Simulation summary

Compound & Symmetry & Theory & Bulk modulus [GPa] & lab value \\
\hline
La12ScMg3 & P4/mmm & r2SCAN & 28 & - \\
rock-salt HoN & - & r2SCAN & 179 & - \\
CCr4NZn2 & P-3m1 & r2SCAN & 136 & - \\
PtS2Te3Y6 & C2/m & r2SCAN+rVV10 & 67 & - \\
FeGaIrTi & F-43m & r2SCAN & 201 & - \\
CuPO3F·2H2O & P21/c & r2SCAN+rVV10 & 34 & - \\
VZn4Zr & F-43m & r2SCAN & 116 & - \\
ScVO4 & Cmcm & r2SCAN & 91 & ScVO4 (zircon, I41/amd): bulk modulus = 178 GPa (300 K, high-pressure powder XRD) \\
Sc8C2N3 & C2/m & r2SCAN & 124 & - \\
PdF2-type F2Mg & - & r2SCAN & 116 & bulk modulus = 123 GPa (PdF2 type) \\
BiSc2Te & Pbcm & r2SCAN+rVV10 & 67 & - \\
GaIrS3 & P21/m & r2SCAN+rVV10 & 46 & - \\